Computed values

Formula	Space group	Case	Functional	Remark	Result	lab value
ReSTe	P-6m2	at 4 GPa	r²SCAN	-	density of states within about 0.2 eV of the Fermi level 0.822 states/eV per atom	-
orthorhombic YInGa2N4	Pmmm	-	PW91	doubtful	density of states within about 0.2 eV of the Fermi level 0.124 states/eV per atom	-
monoclinic HfSn3O8	C2/m	-	GGA-PBE	-	calculated band gap 2.0 eV	-
orthorhombic Ni2GeSi	Pmn2_1	biaxially strained by +3% in the (001) plane	GGA-PBE	-	density of states within about 0.2 eV of the Fermi level 0.275 states/eV per atom	-
MgZnSe2	P3m1	-	GGA-PBEsol	-	energy relative to the R-3m structure -106.7 meV/atom	-
monoclinic InGa2N3	Cm	biaxially strained by -1.5% in the (001) plane	GGA-PBEsol	-	hole mass (harmonic mean over directions) 0.294 m_e; energy relative to the unstrained cell 6.420 meV/atom; mean in-plane stress, positive in tension -5.382 GPa	-
tetragonal CoNiSi4	P4/mmm	-	r²SCAN+rVV10	-	volume 13 Å³ per atom	-
monoclinic Bi2ZrWO8	C2	biaxially strained by +1.2% in the (010) plane	GGA-PBE	doubtful	electron effective mass 0.80 electron masses	-
hexagonal MoSSe	P-6m2	under uniaxial strain of -1.5% in the [11-20] direction	GFN1-xTB (tight binding)	doubtful	hole mass (harmonic mean over directions) 1.488 m_e	-
tetragonal Pt6ZnIn	P4/mmm	-	WC	-	calculated band gap 0.0 eV	-
ScAlO3	R32	-	GGA-PBE	doubtful	electron effective mass 1.91 electron masses	-
bcc Nb	-	at 8 GPa	GFN1-xTB (tight binding)	-	volume 18 Å³ per atom	Nb (Im-3m) at ambient pressure: volume 18.07 Å³/atom (diffraction)